{"formula": "Al3BP4", "sg": "Pmm2", "xc": "HISS+SOC", "computed Eg^dir [eV]": 2.007}
{"formula": "TaRu5Si4", "sg": "P4/mmm, tetragonal", "xc": "PET-MAD-S 1.6 (machine-learned potential)", "ΔEf [eV/atom]": -0.62}
{"formula": "Al4InP4Sb", "sg": "I-4, tetragonal", "xc": "HISS", "orientationally averaged effective hole mass (harmonic average) [mₑ]": 0.321, "G_VRH [GPa]": 47.21, "Young's modulus E in the Hill approximation [GPa]": 119.2, "second-order elastic constant C11 [GPa]": 136.6, "second-order elastic constant C12 [GPa]": 51.50, "second-order elastic constant C13 [GPa]": 62.10}
{"formula": "Nb3MoS8", "sg": "R3m, rhombohedral", "case": "+3% biaxial strain in the (0001) plane", "xc": "HSE06+D3(BJ)", "computed band-gap energy [eV]": 0.00}
{"formula": "iridium monoboride (IrB)", "sg": "P4/nmm, tetragonal", "xc": "r2SCAN", "(ρλ)_ab [10⁻¹⁶ Ω m²]": 9.169, "c-axis resistivity scaling figure of merit (ρ0λ) [10⁻¹⁶ Ω m²]": 25.33}
{"formula": "Ti2AgB2", "sg": "Cmmm", "xc": "SevenNet-0 (machine-learned potential)", "remark": "without LO-TO splitting", "highest-frequency Γ mode without LO–TO splitting [cm⁻¹]": 736}
{"formula": "HfZr2", "sg": "I4/mmm, tetragonal", "xc": "r2SCAN", "(ρλ)_ab [10⁻¹⁶ Ω m²]": 6.595, "c-axis resistivity scaling figure of merit (ρ0λ) [10⁻¹⁶ Ω m²]": 9.253}
{"formula": "ZnTe", "sg": "F-43m", "case": "-2.4% uniaxial strain along [110]", "xc": "SG4", "cell volume per atom [Å³ per atom]": 27.6, "experimental value": "unstrained ZnTe (F-43m): volume 28.08 Å³/atom (diffraction)"}
{"formula": "K2NiF4-type Rb2MgF4", "sg": "I4/mmm, tetragonal", "case": "+3% uniaxial strain along [100], other dimensions held", "xc": "MACE-MPA-0 (machine-learned potential)", "strain energy [meV atom⁻¹]": 3.014, "σ_uniaxial (tensile > 0) [GPa]": 1.794}
{"formula": "InGa2N3", "sg": "Imm2, orthorhombic", "xc": "HSE06", "computed Eg^dir [eV]": 1.852}
{"formula": "CdHgS2", "sg": "C2", "case": "+1.2% biaxial strain in the (010) plane", "xc": "PET-MAD-S 1.6 (machine-learned potential)", "cell volume per atom [Å³ per atom]": 23.1}
{"formula": "HfNb2Mo", "sg": "P4/mmm, tetragonal", "case": "+3% shear strain between [001] and [100]", "xc": "HSE06", "DOS near EF (about ±0.2 eV) [states/eV per atom]": 0.924, "average Fermi velocity [10⁵ m/s]": 4.787, "strain energy [meV atom⁻¹]": 0.753, "shear stress σs [GPa]": 0.674}
{"formula": "In3B4P4As3", "sg": "R3m, rhombohedral", "xc": "r2SCAN", "cell volume per atom [Å³ per atom]": 17.6}
{"formula": "C49 titanium disilicide", "case": "-2% biaxial strain in the (100) plane", "xc": "OFR2", "DOS near EF (about ±0.2 eV) [states/eV per atom]": 0.261, "strain energy [meV atom⁻¹]": 9.761, "⟨σ∥⟩ (tension positive) [GPa]": -5.532}
{"formula": "NaMg2AlS4", "sg": "I-42m, tetragonal", "case": "-2.4% biaxial strain in the (100) plane", "xc": "PBEsol", "strain energy [meV atom⁻¹]": 5.179, "⟨σ∥⟩ (tension positive) [GPa]": -1.581}
{"formula": "Heusler ZrRu2Sn", "xc": "r2SCAN", "cell volume per atom [Å³ per atom]": 16.6}
{"formula": "chalcopyrite ZnGeSb2", "sg": "I-42d", "xc": "PBEsol", "second-order elastic constant C44 [GPa]": 35.19, "isotropic Poisson ratio (VRH)": 0.275, "vL (polycrystal) [km s⁻¹]": 3.972, "isotropic aggregate VS [km s⁻¹]": 2.214, "Debye temperature derived from elastic moduli [K]": 241.5}
{"formula": "V4Mo2N3", "sg": "C2", "xc": "PET-OMat-S (machine-learned potential)", "G_VRH [GPa]": 122.7, "Young's modulus E in the Hill approximation [GPa]": 319.7, "isotropic Poisson ratio (VRH)": 0.302, "vL (polycrystal) [km s⁻¹]": 7.740, "isotropic aggregate VS [km s⁻¹]": 4.120, "Debye temperature derived from elastic moduli [K]": 613.1}
{"formula": "nickelous oxide (NiO)", "sg": "R-3m, rhombohedral", "xc": "RPA@r2SCAN", "remark": "doubtful: it includes the strain energy of another functional's geometry", "ΔEf [eV/atom]": -1.11, "experimental value": "formation enthalpy -239.7 kJ/mol, or -1.242 eV/atom (powder, 298 K, experimental value from Kubaschewski's thermochemical tables)"}
{"formula": "PtSeSO8", "sg": "Cm, monoclinic", "case": "-0.8% biaxial strain in the (010) plane", "xc": "rVV10", "remark": "without LO-TO splitting", "highest-frequency Γ mode without LO–TO splitting [cm⁻¹]": 1254}
{"formula": "AgIn2NiBiSb", "sg": "C2", "xc": "HSE06", "cell volume per atom [Å³ per atom]": 22.0}
{"formula": "MgScMoO4", "sg": "Imma, orthorhombic", "xc": "HISS", "computed band-gap energy [eV]": 0.00}
{"formula": "VCuPd2", "sg": "F222, orthorhombic", "xc": "PBEsol", "remark": "doubtful: the cell and its end members may not have kept one structure", "mixing energy relative to VPd3 and VCu3 in the I4/mmm structure [meV atom⁻¹]": -36.53}
{"formula": "Ni2TiAl", "sg": "Fm-3m, cubic", "xc": "PBEsol", "cell volume per atom [Å³ per atom]": 12.4}
{"formula": "In3GaAlSb5", "sg": "R3m, rhombohedral", "xc": "PET-OMAD-S (machine-learned potential)", "frequency of the lowest Γ-point optical mode (negative values denote imaginary frequencies) [cm⁻¹]": 27.98, "κl,avg (300 K) [W/mK]": 7.952, "lattice thermal conductivity perpendicular to the c axis at 300 K [W/mK]": 8.956, "c-axis κ_lat at 300 K [W/mK]": 5.943, "isotopically pure lattice thermal conductivity κ_pure at 300 K, averaged over x, y and z [W/mK]": 8.005}
{"formula": "K2NbO3F", "sg": "I4mm, tetragonal", "xc": "HSE06", "unit-cell edge length a [Å]": 3.947, "cell length c [Å]": 13.83, "crystal density [g cm⁻³]": 3.671, "mean distance to the closest neighbouring atom [Å]": 2.181}
{"formula": "delafossite PdCoO2", "sg": "R-3m, rhombohedral", "xc": "HSE06", "frequency of the lowest Γ-point optical mode (negative values denote imaginary frequencies) [cm⁻¹]": 172.4}
{"formula": "Cs2K2ZnP2", "sg": "R-3m, rhombohedral", "xc": "PBEsol", "remark": "doubtful", "static relative permittivity": 9.5}
{"formula": "HfTiCoNi", "sg": "Amm2, orthorhombic", "xc": "HSE06", "DOS near EF (about ±0.2 eV) [states/eV per atom]": 0.651, "average Fermi velocity [10⁵ m/s]": 3.213}
{"formula": "D1a MoNi4", "xc": "PBEsol", "frequency of the lowest Γ-point optical mode (negative values denote imaginary frequencies) [cm⁻¹]": 205.5}
{"formula": "NbCd2Ag", "sg": "P4/mmm, tetragonal", "xc": "r2SCAN", "phonon-limited basal-plane resistivity at 300 K [μΩ cm]": 14.46, "c-axis ρe-ph at 300 K [μΩ cm]": 34.03, "total EPC strength λ": 0.503, "electronic MFP λe (T = 300 K) [nm]": 7.431}
{"formula": "Mg2SeTe", "sg": "P3m1, trigonal", "case": "at 6 GPa", "xc": "BLYP", "computed Eg^dir [eV]": 2.146}